Simulation summary

HSE06 hybrid DFT gives Cu substituting for Pb in LiPbBr3 (P21/m) (1 in 6) a computed widest gap in the density of states around EF of 2.036 eV, a computed HOMO-LUMO gap of 1.883 eV, a M_tot per cell of 1 Bohr magnetons and a largest on-site spin moment of 0.587 Bohr magnetons.
HSE06 hybrid DFT gives Ti_Sb⁰ in NiSb4SnTi10 (C2, No. 5) (32-site supercell) an electronic density of states near the Fermi level (within about 0.4 eV) of 0.647 states/eV per atom.
HSE06+D3 predicts that AlCl3 (R-3) has a computed min. direct gap of 7.036 eV.
r2SCAN meta-GGA predicts that the (110) surface of CaYCu2Ga4 (Amm2) (8.9 Å film) has an electron work function of 3.29 eV.
r2SCAN meta-GGA predicts that a neutral Nb interstitial in Nb4GaC2P (P-6m2) (32-atom cell, from the pure elements) has an energy of formation of 1.50 eV.
r2SCAN meta-GGA predicts that P_As (site 1 of 3) in AlAs6Ga2In3 (P1, No. 1) (1 of 18 replaced) has an a of 5.862 Å, a b of 7.211 Å, a c of 8.316 Å, an average distance from the dopant site to its 4 nearest neighbors of 2.482 Å and a change in average atomic volume of -0.607 %.
r2SCAN meta-GGA gives powellite (CaMoO4) a computed widest gap in the density of states around EF of 3.773 eV and a computed HOMO-LUMO gap of 3.773 eV. Experimentally, CaMoO4 (I41/a) has a band gap of 4.76 eV (single crystal, optical absorption edge).
HSE06 hybrid DFT predicts that AgBSe2 (110) (I-42d, No. 122) (film thickness 4.0 Å) has an ionization potential of 6.45 eV.
PET-OMat-S (machine-learned potential) gives Lu_Y (next to 6 Te) in PtTe4Y5 (Fmmm, No. 69) (1 of 15 replaced) an energy of substitution of 0.44 eV.
TM predicts that HfO8SiTi2 (010) (Imm2, No. 44) (film thickness 9.7 Å) has a CBM depth below vacuum of 5.55 eV.
r²SCAN+rVV10 predicts that Ge2LaNi2Zr (11-20) (P-3m1, No. 164) (film thickness 6.3 Å) has an electron work function of 3.96 eV.
rev-vdW-DF2 gives ordered CaPtSi0.5Ge0.5 (P2_1, No. 4) (remark: doubtful: it includes the strain energy of another functional's geometry) a formation energy referenced to the P213 phases of CaPtSi and CaPtGe of -3.178 meV atom⁻¹.
DFT-LDA predicts that LaPdCuSn2 (P21/m) (remark: doubtful: it includes the strain energy of another functional's geometry) has a formation energy of -0.67 eV per atom.
r2SCAN meta-GGA gives a neutral Pm vacancy in Pm2O3 (P-3m1) (30-atom cell) a mean radial displacement of the defect's first coordination shell (positive outward) of 0.201 Å and a largest atomic shift in the host crystal of 0.953 Å.
OFR2 predicts that InLaPdPt (R3m, No. 160) has a computed energy gap of 0.00 eV.
AM05 gives Al2Ca2ScSe6 (C2, No. 5) (remark: doubtful: it includes the strain energy of another functional's geometry) a formation energy referenced to the C2/m phases of Ca2Sc3Se6 and Ca2Al3Se6 of 7.264 meV atom⁻¹.
r2SCAN meta-GGA gives Ti_Al (site 1 of 2) in ordered In0.75Al0.25N (Pm, No. 6) (1 of 4 replaced) an a of 5.581 Å, a b of 3.437 Å, a c of 11.99 Å, an average distance from the dopant site to its 4 nearest neighbors of 1.971 Å and a change in average atomic volume of 1.505 %.
PET-MAD-S 1.6 (machine-learned potential) gives Al2Se4Zn (101) (I-42m, No. 121) (film thickness 14.6 Å) a surface energy per unit area of 0.61 J/m^2.
r²SCAN+SOC gives Sb_In⁰ (next to 3 P and 1 Sb) in ordered InP0.4As0.4Sb0.2 (Cm, No. 8) (vs. pure elements, 30 atoms/cell) (remark: doubtful: it includes the strain energy of another functional's geometry) an energy of formation of 2.05 eV.
sX-LDA predicts that Cd2HgS2Te (100) (I-4m2, No. 119) (film thickness 4.3 Å) has an ionization potential of 5.87 eV.
GGA-PBEsol gives Co4NiRh3Ru4 (Fmm2, No. 42) an average volume per atom of 12.3 Å³/atom.
TM gives PtSTe (010) (P2_1/m, No. 11) (film thickness 13.6 Å) an electronic density of states near the Fermi level (within about 0.2 eV) of 0.356 states/eV per atom.
HSE06 hybrid DFT gives ordered Hf0.5Ti1.5NbC3 (C2/m, No. 12) an electronic density of states near the Fermi level (within about 0.4 eV) of 0.216 states/eV per atom.
r²SCAN+rVV10+SOC predicts that V_Sc⁰ (next to 2 Ge, 3 S and 1 Sc) in GeS2Sc4 (P2_1/m, No. 11) (vs. pure elements, 28 atoms/cell) (remark: doubtful: it includes the strain energy of another functional's geometry) has an energy of formation of 2.24 eV.
HSE06 hybrid DFT predicts that a neutral Co-on-Rh antisite (site 2 of 2) in Rh2CoAl4 (P4/mmm) (28-atom cell, from the pure elements) (remark: doubtful: it includes the strain energy of another functional's geometry) has an energy of formation of 1.98 eV.
PET-OMAD-S (machine-learned potential) gives Ca2SrZn2 (P4/mbm, No. 127) (remark: doubtful: it relaxed to a cell whose proportions differ from the given one's by over 8%) a formation energy of -0.14 eV per atom.
GGA-PBEsol gives AuIn6Ni2Pd (Pm, No. 6) a formation energy of -0.25 eV per atom.
HSE06 hybrid DFT predicts that As6Ba3Ir3NiRu2 (F222, No. 22) has an electronic density of states near the Fermi level (within about 0.4 eV) of 0.446 states/eV per atom.
r²SCAN+D3(BJ) gives PtSbSe (100) (Pmn2_1, No. 31) (film thickness 10.2 Å) a surface energy per unit area of 0.93 J/m^2.
HSE06 hybrid DFT predicts that CaMgO6Sn2 (R3, No. 146) has an average volume per atom of 12.3 Å³/atom.
GGA-PBEsol gives Pb3Rh2Sn (Fmm2, No. 42) an electronic density of states near the Fermi level (within about 0.4 eV) of 0.521 states/eV per atom and a formation energy referenced to the I4/mcm phases of RhSn2 and RhPb2 of 12.85 meV atom⁻¹.
GW (G0W0@HSE06) predicts that P_S (5-fold site) in CsLiMgS2 (C2/m, No. 12) (1 of 12 replaced) (remark: doubtful) has a computed widest gap in the density of states around EF of 2.520 eV.